* t-hafnium(IV) oxide, +2% biaxial strain parallel to (001): HSE06@PBE calculated Eg 6.15 eV [experimental value: unstrained HfO2 (monoclinic, P21/c): band gap 5.7 eV]
* ordered In0.5Al0.5N [P3m1], 15 GPa: HSE06@PBE calculated Eg 2.32 eV [experimental value: In0.5Al0.5N (alloy, wurtzite, P63mc): optical gap 2.56 eV (film, sputtered on sapphire, degenerate n-type 10^20-10^21 cm-3, Burstein-Moss shifted)]
* S [P3121]: PBE+D3(BJ) calculated Eg 1.84 eV [experimental value: S (orthorhombic, Fddd): band gap 2.6 eV]
* SrSnTi2O6 [P4/mmm]: HSE calculated Eg 2.55 eV
* Zr3S2Se4, two-dimensional (2D) nanosheet: r²SCAN calculated Eg 0.86 eV
* Cs2RbF3 [I4/mmm], +2.4% biaxial strain in the (110) plane, other dimensions held: PBE0@PBE calculated Eg 7.75 eV
* LiPN2 [I-42d], -0.5% biaxial strain parallel to (001): r²SCAN calculated Eg 4.31 eV
* SnYSbS4 [I-4m2], in the unit cell of SnBiSbS4: LDA (remark: doubtful: the gap is so narrow that the bands may be crossed or inverted) calculated Eg 0.08 eV
* CuSbTeSe [R3m]: LAK calculated Eg 0.39 eV
* Sc2Te3 (scandium sesquitelluride), two-dimensional (2D) nanosheet, uniaxial strain εxx = +2%, x ∥ shortest lattice vector: HSE calculated Eg 1.33 eV
* ordered Sn0.25Ge0.625Si0.125 [P3m1], under +1.12% shear between [11-20] and [1-100]: rev-vdW-DF2 calculated Eg 0.00 eV
* anatase-type zirconium(IV) oxide: r²SCAN calculated Eg 4.48 eV [experimental value: ZrO2 (phase not stated): band gap 5.8 eV (gate oxide)]
* cubic strontium titanium trioxide, +2% biaxial strain parallel to (001): HSE calculated Eg 3.23 eV [experimental value: unstrained SrTiO3 (Pm-3m): band gap 3.2 eV (powder, photoelectrochemical photocurrent spectrum)]
* TlAlCO [P63mc]: GGA-PBEsol calculated Eg 0.00 eV
* AgCu2In [Pm]: PBE+D3(BJ) calculated Eg 0.00 eV
* InGaAlAs3 [P3m1], in the unit cell of InGaAlSb3: LDA calculated Eg 0.00 eV